Simulation summary

## Sr2TiN2Cl2 in I4/mmm, #139
GGA-PBE results
remark: doubtful: the gap is so narrow that the bands may be crossed or inverted
calculated bandgap energy: 0.1 eV

## Mg10TlIn in C2, #5, biaxially strained by -1.2% in the (001) plane
r²SCAN results
V/N: 22 A^3/atom

## Ni2Cu3Co3 in P-6m2, #187
PET-OMat-S (machine-learned potential) results
frequency of the lowest Γ-point optical mode (negative values denote imaginary frequencies): -71.96 cm⁻¹

## Ta6Cr7 in R-3m, #166
GGA-PBE results
frequency of the lowest Γ-point optical mode (negative values denote imaginary frequencies): 74.86 cm⁻¹

## NiAuSi4 in P4/mmm, #123, under an applied pressure of 3 GPa
GGA-PBEsol results
V/N: 15 A^3/atom

## KLaC2O6 in Cm, #8, biaxially strained by +1.5% in the (001) plane
PET-MAD-S 1.6 (machine-learned potential) results
energy relative to the unstrained structure: 1.440 meV atom⁻¹
mean in-plane stress (negative in compression): 1.158 GPa

## ordered AlSe0.5S0.5 in R3m, #160, under an applied pressure of 1.5 GPa
LDA results
V/N: 21 A^3/atom

## Cr3ReSi4 in R3, #146
LAK results
remark: doubtful: it includes the strain energy of another functional's geometry
ΔHf: -0.1 eV/atom

## wolframite-type manganese tungsten oxide, biaxially strained by +4.5% in the (100) plane
GGA-PBEsol results
longest W–neighbour distance in the first coordination sphere: 2.155 Å
out-of-plane strain normal to (100): -4.313 %

## 2H-BaCoO3 in P63/mmc, +2% biaxial strain in the (0001) plane
GGA-PBEsol results
N(E) within ~0.2 eV of EF: 0.467 states/eV per atom
spin polarization ratio near the Fermi energy: -96.86 %
largest single-site spin moment (m_max): 0.795 μ_B
energy relative to the unstrained structure: 6.408 meV atom⁻¹
mean in-plane stress (negative in compression): 4.111 GPa
measured: unstrained BaCoO3 (hexagonal, chains of face-sharing CoO6 octahedra, P63/mmc): ordered moment 0.53 μB (for Co, neutron powder diffraction)

## TaWRe in Amm2
MACE-MPA-0 (machine-learned potential) results
bulk elastic modulus: 349 GPa

## titanium monosilicide in Cmmm, #65, ε_biax = +1.6% in the (010) plane, all other strains zero
AM05 results
N(E) within ~0.2 eV of EF: 0.541 states/eV per atom
energy relative to the unstrained structure: 7.139 meV atom⁻¹
mean in-plane stress (negative in compression): 5.364 GPa

## ordered Si0.5Sn0.5 in R3m, #160, biaxially strained by -3% in the (0001) plane
GGA-PBEsol results
calculated bandgap energy: 0.2 eV

## ordered Zr0.5Ti0.5S2 in P-3m1, #164
LDA results
V/N: 19 A^3/atom

## WCrAl8 in C2/m, #12
GGA-PBEsol results
net magnetization: 0.1 μB/atom

## Pb4Ti2Sb2O13 in Imm2, #44, biaxially strained by -0.75% in the (100) plane
GGA-PBE results
remark: doubtful
directionally averaged hole effective mass (harmonic mean): 0.880 m_e